Simulation summary

InS (Pnnm), (100) in-plane biaxial strain of +0.5% by HSE -> calculated E_g 2.15 eV [observed: unstrained InS (Pnnm): band gap = 1.9 eV (single crystal, 300 K, optical measurements)]
InAlAsBi (P222_1) by PET-MAD-S 1.6 (machine-learned potential) (remark: without LO-TO splitting) -> highest phonon wavenumber at q = 0 (without LO–TO splitting) 324 cm-1
B4N2PAs (P3m1), at 3 GPa by r²SCAN -> V/N 9.1 Å^3/atom
In2As2STe5 (R3m) by LDA (remark: without LO-TO splitting) -> highest phonon wavenumber at q = 0 (without LO–TO splitting) 224 cm-1
InGa7Sb8 (R3m) by r²SCAN -> V/N 29.6 Å^3/atom
Ta2Mo3 (Fmmm) by MACE-MPA-0 (machine-learned potential) (remark: without LO-TO splitting) -> highest phonon wavenumber at q = 0 (without LO–TO splitting) 237 cm-1
ZrNbAs (I4/mmm), -1.6% biaxial strain in the (001) plane by HISS (remark: doubtful) -> energy relative to the unstrained structure 10.34 meV atom⁻¹
CsPSSe2 (Immm), uniaxially strained by -0.8% along [100] by r2SCAN+SOC -> V/N 33.9 Å^3/atom
CsScS2 (P6_3/mmc), at 1.5 gigapascals by r2SCAN+D3(BJ)-ATM -> V/N 24.9 Å^3/atom
Mg6IrRh2Cu3 (C2/m) by rMS-RPBEl -> V/N 15.2 Å^3/atom
BaCu2GeSe4 (I222), (001) in-plane biaxial strain of -0.75% by rev-vdW-DF2 -> energy relative to the unstrained structure 0.624 meV atom⁻¹, average in-plane stress (tensile positive) -0.475 GPa
Zr4PdAg3 (P4/mmm) by LDA -> DOS within ~0.2 eV of E_F 1.017 states/eV per atom
LaZrN2 (R-3m) by r²SCAN -> room-temperature resistivity 21.0 micro-ohm cm
EuAg2GaGe (I4mm) by LDA -> DOS within ~0.2 eV of E_F 1.179 states/eV per atom, degree of spin polarisation around E_F 64.88 %, largest on-site spin moment 6.634 Bohr magnetons
wurtzite BeS, (0001) in-plane biaxial strain of -1% by GGA-PBEsol -> V/N 13.9 Å^3/atom
Mg2HgZnTe4 (Pmm2), (100) in-plane biaxial strain of -0.8% by LDA -> V/N 31.4 Å^3/atom
Zr2BiSb (R3m), uniaxially strained by -1.5% along [0001] by HSE -> DOS within ~0.2 eV of E_F 0.185 states/eV per atom, mean Fermi speed 3.217 10⁵ m/s, energy relative to the unstrained structure 1.382 meV atom⁻¹, applied uniaxial stress (σ > 0 for tension) -1.144 GPa
TaNi (P2_1/m) by PBEsol+DMFT -> largest local d moment surviving at long times in the paramagnet 0.089 Bohr magnetons, maximum instantaneous local moment of a d shell 1.065 Bohr magnetons, quasiparticle mass renormalisation 1.161
Rb2SCl6 (Fm-3m), uniaxially strained by -0.5% along [111] by HSE06+BSE -> binding energy of the first direct exciton 1.008 eV, spectral position of the lowest-energy bright exciton 2.415 eV
LaScPt2Zn (I-4m2) by BEEF-vdW -> DOS within ~0.2 eV of E_F 0.774 states/eV per atom
VCu3 (Fm-3m) by r2SCAN+rVV10 -> V/N 11.8 Å^3/atom
rutile SnO2 (P42/mnm), -1.2% uniaxial strain along [100] by r²SCAN -> lattice constant c 3.206 Å, crystal density 6.924 g/cm3, mean NN distance 2.055 Å, shortest Sn nearest-neighbour distance 2.055 Å, d_max from Sn to its first coordination shell 2.066 Å, average strain perpendicular to the loading direction 0.445 % [observed: unstrained SnO2 (P42/mnm): density = 7 g/cm³ (288 to 298 K); unstrained SnO2 (tetragonal, P42/mnm): a = 4.737, c = 3.186 Å]
AgAsN2 (I-42d) by GGA-PBEsol (remark: doubtful) -> static dielectric constant 13.7
Ti3B4 (Immm) by SG4 -> E_f -1.02 eV atom⁻¹